crystal, space group, case, functional, volume [Å³/atom], experiment
intermetallic RuPt2Zn, P4/mmm, -, PBEsol, 14.2, -
magnesium zinc telluride (Mg3Zn4Te7), R3m, -, SevenNet-l3i5 (machine-learned potential), 31.7, -
Cs6OTe2, P-3m1, -, PBEsol+D3(BJ), 38.0, -
intermetallic Ca3Al, Pm-3m, -, PBEsol, 30.7, -
Cs2PbZn2O4, C2/m, -, MACE-MPA-0+D3(BJ) (machine-learned potential), 19.5, -
Sr2Ru4GaGeAs2, Amm2, -, LDA, 18.3, -
Be3Mg3S5Te, P3m1, -, PBEsol, 19.6, -
BaCl2 (barium dichloride), P-62m, -, MACE-MPA-0+D3(BJ) (machine-learned potential), 29.2, BaCl2 (Fm-3m): volume = 32.95 Å³/atom (diffraction)
AsP3Te6, Cm, -, PET-MAD-S 1.6+D3(BJ) (machine-learned potential), 27.5, -
calcium ruthenium sulfide (CaRu2S6), P-31m, -, MACE-MPA-0 (machine-learned potential), 19.1, -
tin magnesium oxide (Sn3MgO4), Amm2, -, r2SCAN+rVV10, 17.1, -
tungsten vanadium carbide (WVC2), Pmm2, -, HSE06, 9.7, -
Cu2InAlS2Se2, P1, -, PBEsol, 20.9, -
elemental silicon-III, -, at 8 GPa, PBEsol, 16.7, Si (Ia-3) at ambient pressure: volume = 18.26 Å³/atom (diffraction)
barium lanthanum niobium oxide (Ba2LaNbO6), C2/m, +1% uniaxial strain along [100], r2SCAN, 16.3, "unstrained Ba2LaNbO6 (C2/m): volume = 15.61 Å³/atom (300 K, diffraction)"
GeBi4Te7, P-3m1, -3% biaxial strain in the (0001) plane, GFN1-xTB (tight binding), 28.3, -